Computed values

compound	space group	system	functional	volume [Å³ per atom]	measured
Ga$_2$MoO$_6$	P2/c	-	r²SCAN	11.2	-
Ga$_2$IrO$_6$	P4$_2$/mnm	-	r²SCAN	10.2	-
CdPo	P4$_2$/mnm	-	r²SCAN	40.5	CdPo (F-43m): volume 37.01 Å³/atom (diffraction)
HgWI$_6$	P-1	-	r2SCAN+rVV10	39.2	-
B-phase VO$_2$	-	-	r2SCAN+U	11.4	volume 11.42 Å³/atom (diffraction)
Cu$_2$Be$_2$O$_5$	P-3m1	-	r²SCAN	8.5	-
LiV$_2$Cr$_2$Co$_2$B$_{12}$	Immm	without spin polarization	r²SCAN	7.6	-
Si$_3$B$_4$	Cmcm	-	r²SCAN	11.9	-